Simulation summary

DFT-LDA gives In substituting for Zn (site 3 of 3) in Mg3Cd2Zn3O8 in Pm (1 in 6) a theoretical widest gap near the Fermi level of 0.591 eV and a theoretical gap between filled and empty levels of 0.000 eV.
HSE predicts that neutral antisite Sb on the P sublattice in In4PAs2Sb in P-42m, no. 111 (32-atom host supercell) has a theoretical widest gap near the Fermi level of 0.367 eV and a theoretical gap between filled and empty levels of 0.367 eV.
HSEsol predicts that neutral antisite S on the Se sublattice (site 1 of 2) in Pb7S4Se3 in C2/m, no. 12 (42-atom host supercell) has a theoretical widest gap near the Fermi level of 0.716 eV and a theoretical gap between filled and empty levels of 0.716 eV.
HSE06+D3(BJ) gives Zr2TiS6 in P-3m1, no. 164 a theoretical widest gap near the Fermi level of 1.173 eV and a theoretical gap between filled and empty levels of 1.173 eV.
HSE predicts that Au-site Zn in CsRb2Au3As2 in R-3m, no. 166 (substitution level 1/12) has a theoretical widest gap near the Fermi level of 1.706 eV and a theoretical gap between filled and empty levels of 0.000 eV.
HSE predicts that Ga2AlPSb2 in P1, no. 1 has a theoretical widest gap near the Fermi level of 0.917 eV and a theoretical gap between filled and empty levels of 0.917 eV.
r²SCAN gives Sc3InAl2N6 in Pm, no. 6 a theoretical widest gap near the Fermi level of 1.650 eV and a theoretical gap between filled and empty levels of 1.650 eV.
HSE predicts that LiBH4 in Ama2 has a theoretical widest gap near the Fermi level of 6.529 eV and a theoretical gap between filled and empty levels of 6.529 eV.
r2SCAN+D3(BJ)-ATM predicts that CaMoSiO5 in C2/c, no. 15 has a theoretical widest gap near the Fermi level of 1.999 eV and a theoretical gap between filled and empty levels of 0.034 eV.
In experiments on Ba2In2O5 (Ima2), the optical gap is 2.94 eV (at an unstated temperature, by diffuse reflectance spectroscopy, on a polycrystal). r2SCAN+D3(BJ)-ATM predicts that In-site Ge (6-fold site) in Ba2In2O5 in Ima2, no. 46 (substitution level 1/8) has a theoretical widest gap near the Fermi level of 1.324 eV and a theoretical gap between filled and empty levels of 0.000 eV.
vdW-DF gives Pb5CdS6 in P-3m1 a theoretical widest gap near the Fermi level of 0.759 eV and a theoretical gap between filled and empty levels of 0.759 eV.
DSH predicts that neutral antisite Cs on the Tl sublattice in CsTlBr2 in R-3m, no. 166 (28-atom host supercell) has a theoretical widest gap near the Fermi level of 5.617 eV and a theoretical gap between filled and empty levels of 5.617 eV.
HSE06+D3(BJ) predicts that Ga-site Cd (next to 1 Au and 4 Te) in AuGaTe2 in P1, no. 1 (substitution level 1/8) has a theoretical widest gap near the Fermi level of 0.820 eV and a theoretical gap between filled and empty levels of 0.000 eV.
In the lab, AgAlSnSe4 (tetragonal) shows a band gap of 1.85 eV. HSE predicts that AgAlSnSe4 in I-4, no. 82 has a theoretical widest gap near the Fermi level of 2.156 eV and a theoretical gap between filled and empty levels of 2.156 eV.
DFT-LDA gives a neutral Ga vacancy defect (site 3 of 4) in Ga4Se3S in Pmc2_1, no. 26 (32-atom host supercell) a theoretical widest gap near the Fermi level of 0.945 eV and a theoretical gap between filled and empty levels of 0.000 eV.
DD-PBE0 gives MgCd2Se3 in Imm2 a theoretical widest gap near the Fermi level of 2.196 eV and a theoretical gap between filled and empty levels of 2.196 eV.